Within r²SCAN+SOC, NpRu$_2$Si$_2$ (I4/mmm) is found to have a magnetization M of 0.70 μB per atom.
MoP$_2$ (Pa$\bar{3}$) was studied in DFT-HSE06, where its magnetization M equals 0.78 μB per atom.
Within rev-vdW-DF2+U, FeMoO4Cl (P4/nmm) is found to have a magnetization M of 0.00 μB per atom.
Within RS-DDH, Rb3CrO8 (I-42m) (on the lattice of K3CrO8) is found to have a magnetization M of 0.08 μB per atom.
Within DFT-r2SCAN, HfAuMn (I4mm) (remark: not the ground state) is found to have a magnetization M of 0.00 μB per atom.
Within SOGGA, ordered HfVS$_{0.5}$Se$_{3.5}$ (P3m1) is found to have a magnetization M of 0.14 μB per atom.
Co$_3$CuNi$_4$ (Cm) (ε$_{biax}$ = +3% in the (001) plane, all other strains zero) was studied in DFT-HSE06 (remark: doubtful: the cells may be in different spin or electronic states, so their differences needn't come from the stated change), where its magnetization M equals 1.16 μB per atom.
tetrataenite (FeNi) (+1.2% axial strain in the [001] direction) was studied in r²SCAN-L, where its magnetization M equals 1.65 μB per atom. When unstrained FeNi (alloy, Fm-3m) is measured, the saturation moment per atom is 1.64 μB (magnetic induction).
HoPo (I4/mmm) was studied in DFT (LDA), where its magnetization M equals 0.00 μB per atom.
Within DFT-HSE06, KRbU2O6 (Fm-3m) (+3% uniaxial strain along [111]) is found to have a magnetization M of 0.20 μB per atom.
MoNi$_3$ (R$\bar{3}$m) was studied in DFT-r2SCAN, where its magnetization M equals 0.40 μB per atom.
MnPd$_5$ (Amm2) was studied in DFT-HSE06, where its magnetization M equals 0.07 μB per atom.
Zr2MnPt9 (P4/mmm) was studied in HISS, where its magnetization M equals 0.51 μB per atom.
TiMn$_2$ (Fd$\bar{3}$m) (spin-parallel state) was studied in DFT-r2SCAN, where its magnetization M equals 0.77 μB per atom.
Within DFT-HSE06, Cr$_3$Co (Pm$\bar{3}$n) (-1.6% axial strain in the [001] direction) is found to have a magnetization M of 0.74 μB per atom.
FeCoNi$_6$B$_4$ (Amm2) was studied in DFT-PBEsol, where its magnetization M equals 0.20 μB per atom.
Pd3PtNi6 (Pm) (Pm order with 18% unlike pairs) was studied in r²SCAN+rVV10, where its magnetization M equals 0.63 μB per atom.
Heusler FeCo2Ge (Fm-3m) (-3% biaxial strain in the (110) plane) was studied in LAK, where its magnetization M equals 1.50 μB per atom. In experiments on unstrained FeCo2Ge (Fm-3m), the saturation moment per atom is 1.498 μB (polycrystal, saturation magnetization).
Within DFT-r2SCAN, TiAu$_2$ (I4/mmm) (ε$_{biax}$ = +1.5% in the (110) plane, all other strains zero) is found to have a magnetization M of 0.20 μB per atom.
KNi$_4$O$_5$F (Cmmm) was studied in DFT-r2SCAN, where its magnetization M equals 0.45 μB per atom.
Within DFT (LDA), C4H10Br2CuN10 (P-1) (at 2 GPa) is found to have a magnetization M of 0.04 μB per atom.
Within DFT (LDA), UPdSb (P6$_3$/mmc) is found to have a magnetization M of 0.74 μB per atom.
LaFe$_2$Ge (P6$_3$/mmc) was studied in DFT-PBEsol, where its magnetization M equals 0.61 μB per atom.
Within DFT-HSE06, MnTe (F-43m) (-0.75% biaxial strain in the (111) plane) is found to have a magnetization M of 2.50 μB per atom.
Within r²SCAN+rVV10, Co2Pt (Cmcm) (-3.6% uniaxial strain along [100]) is found to have a magnetization M of 1.40 μB per atom.
CrFe2Ni5 (I4/mmm) (-3% biaxial strain in the (001) plane) was studied in LDA (VWN) (remark: doubtful), where its magnetization M equals 0.61 μB per atom.
Within PBEsol+SOC, NbCo$_4$Ti$_5$ (P4/mmm) (under an applied pressure of 9 GPa) is found to have a magnetization M of 0.00 μB per atom.
Within optB86b-vdW, Co$_7$Al (Fm$\bar{3}$m) is found to have a magnetization M of 1.18 μB per atom.
Within DFT (LDA), PuNi$_2$Si$_2$ (I4/mmm) is found to have a magnetization M of 0.00 μB per atom.
Within DFT-HSE06, FePS$_4$ (C2/m) (cell parameters taken from FePSe$_4$) is found to have a magnetization M of 0.17 μB per atom.
Co$_2$Ni$_9$As (P4/mmm) (-1.6% equibiaxial strain in (001)) was studied in DFT-PBEsol, where its magnetization M equals 0.64 μB per atom.
Within DFT-r2SCAN, CrCo$_5$ (P$\bar{6}$2m) (remark: doubtful) is found to have a magnetization M of 0.77 μB per atom.